Computed values

YWMnSi2 in I-4m2 by r2SCAN meta-GGA -> mean imaginary part of the interband dielectric function from 800 to 2500 nm 27
Ag6InAl2 in C2/c, No. 15 by r2SCAN meta-GGA -> absolute value of the nuclear quadrupole coupling constant of aluminum 1.69 MHz, Al NQR frequency ν_NQR (highest line) 0.476 MHz
Ta3Rh4In in Pmma, No. 51 by r2SCAN meta-GGA -> ρλ product along the least favorable axis 26.2 ×10⁻¹⁶ Ω m²
MgCo6SbAs3 in P-6m2, No. 187 by r2SCAN meta-GGA -> DOS at EF with SOC 0.39 per eV per atom
lead chlorophosphate in P63/m, No. 176 by r2SCAN meta-GGA -> elastic constant C11 91.0 GPa, elastic constant C12 28.7 GPa, elastic constant C13 43.8 GPa, elastic constant C33 111 GPa, elastic constant C44 28.1 GPa
LaPdCu in P-6m2, No. 187 by r2SCAN meta-GGA -> density of electronic states at εF 0.60 per eV per atom
NaPb in I41/acd, No. 142 by r2SCAN meta-GGA -> mean Bader charge on sodium atoms 0.79 e, mean Bader charge on lead atoms -0.79 e
Ba2Bi2S5 in C2/m by r2SCAN+rVV10 -> EFG Vzz (Ba) 4.27 ×10²¹ V/m², asymmetry parameter η of the Ba EFG tensor 0.33, absolute value of the nuclear quadrupole coupling constant of barium 24.3 MHz, Ba NQR frequency ν_NQR (highest line) 12.4 MHz, EFG Vzz (Bi) 17.0 ×10²¹ V/m², asymmetry parameter η of the Bi EFG tensor 0.40
Cs3VF6 in P21/c by r2SCAN+U -> minimum V–F interatomic distance 1.95 Å, minimum Cs–F interatomic distance 2.85 Å
Na3GeTe3 in P21/c, No. 14 by r2SCAN+rVV10 -> electron effective mass m* 0.59 mₑ
K3AgCu2Br8 in P-3m1 by r2SCAN meta-GGA -> average copper spin moment with its induced spin polarisation included 0.57 μB
GdBi3O4Cl4 in Pmm2 by r2SCAN+rVV10 -> mean Bader charge on gadolinium atoms 2.16 e, mean Bader charge on bismuth atoms 1.94 e, mean Bader charge on oxygen atoms -1.27 e, mean Bader charge on chlorine atoms -0.73 e
lead iodide in P63mc, No. 186 by r2SCAN meta-GGA -> band gap Eg neglecting spin-orbit coupling (r2SCAN) 2.63 eV [measured: band gap = 2.54 eV (4-layer polytype, 1.5 K)]
Na2ReF6 in P42/mnm, No. 136 by r2SCAN meta-GGA -> 300 K effective density of valence-band states NV 9.7e+20 per cm³, ΔE to next VB (same spin) 0.00 eV
RbPbVO5 in C2/c by r2SCAN meta-GGA -> average volume per atom 15.9 Å^3/atom
Ca2Ag3InSn4 in P-4m2 by r2SCAN meta-GGA -> absolute value of the nuclear quadrupole coupling constant of indium 84.4 MHz, In NQR frequency ν_NQR (highest line) 14.1 MHz